{"compound": "Ag5Co2S4Br", "space_group": "I4mm, no. 107", "system": "on the lattice of Na5Co2S4Br", "method": "HSE06", "calculated minimum direct energy gap [eV]": 0.769, "largest on-site spin moment [Bohr magnetons]": 2.422}
{"compound": "Mg4WTe3O16", "space_group": "C2", "method": "HSE06", "calculated minimum direct energy gap [eV]": 4.324}
{"compound": "PbCa3S4", "space_group": "Cmmm, no. 65", "method": "HSE06", "calculated minimum direct energy gap [eV]": 3.324}
{"compound": "BNH5Cl", "space_group": "Cmc21, no. 36", "method": "HSE06+D3", "calculated minimum direct energy gap [eV]": 7.323, "median of the optical transition energies [eV]": 12.43}
{"compound": "Ba2AgLiTe2F2", "space_group": "P-4m2", "method": "DD-RSH-CAM", "calculated minimum direct energy gap [eV]": 3.409, "median of the optical transition energies [eV]": 6.310}
{"compound": "Ba2Ag2ZnO2S2", "space_group": "I4/mmm, no. 139", "method": "HSE06", "calculated minimum direct energy gap [eV]": 1.901}
{"compound": "C12H14N4O6Zn", "space_group": "P-1, no. 2", "method": "GW (G₀W₀@HSE06)", "calculated minimum direct energy gap [eV]": 5.902}
{"compound": "Ag3PS4", "space_group": "Pmn21, no. 31", "system": "-1.2% uniaxial strain along [010]", "method": "PBEsol", "calculated minimum direct energy gap [eV]": 1.026, "measured": "unstrained Ag3PS4 (Pmn21): optical gap = 2.43 eV (at room temperature, by diffuse reflectance)"}
{"compound": "BaPb2O3", "space_group": "C2/c, no. 15", "system": "at 2 GPa", "method": "r2SCAN", "calculated minimum direct energy gap [eV]": 2.304}
{"compound": "NaGaCl3Br", "space_group": "P1, no. 1", "method": "PBEsol+D3(BJ)", "calculated minimum direct energy gap [eV]": 4.143}
{"compound": "Pb3Ge5Se2Te6", "space_group": "Cm, no. 8", "method": "TASK", "calculated minimum direct energy gap [eV]": 0.648}
{"compound": "antifluorite Li2O", "method": "LDA", "calculated minimum direct energy gap [eV]": 5.596}
{"compound": "Zr3GeO8", "space_group": "I-42m", "system": "-1.6% uniaxial strain along [001]", "method": "PBEsol", "calculated minimum direct energy gap [eV]": 4.138}
{"compound": "monoclinic AlNbO4", "space_group": "C2/m, no. 12", "system": "+0.8% uniaxial strain along [010]", "method": "AM05", "calculated minimum direct energy gap [eV]": 3.718}
{"compound": "Ca2Al2O5", "space_group": "Immm, no. 71", "method": "GW (G₀W₀@PBEsol)", "calculated minimum direct energy gap [eV]": 4.311}
{"compound": "ordered Zn0.75Hg0.25Se0.5Te0.5", "space_group": "Amm2, no. 38", "method": "sX-LDA", "calculated minimum direct energy gap [eV]": 1.045, "median of the optical transition energies [eV]": 4.977}